Simulation summary

## Ti2NbB6 (R-3m)
PBEsol results
mean density of states in a window of roughly ±0.4 eV centred on E_F: 0.232 states/eV per atom
Hill shear modulus: 253.9 GPa
VRH Young's modulus: 584.2 GPa
highest phonon frequency at q = 0 for the cell used in the calculation: 894.6 cm⁻¹
enthalpy of mixing ΔH_mix from the P6/mmm end members TiB2 and NbB2: -16.50 meV per atom
ν (Hill average): 0.150

## BGaP2 (P-4m2)
HSE06@PBE results
computed VBM–CBM gap: 1.07 eV

## AlSb (aluminum antimonide), +1% biaxial strain in the (001) plane
PBE0 results
computed VBM–CBM gap: 2.29 eV
experiment: unstrained AlSb (sphalerite, F-43m): band gap = 1.6 eV (298 K)

## Bi2LuO4Cl (P4/mmm)
PET-OMat-S+D3(BJ) (machine-learned potential) results
volume per atom: 16.2 A^3/atom
experiment: volume = 16.18 Å³/atom (diffraction)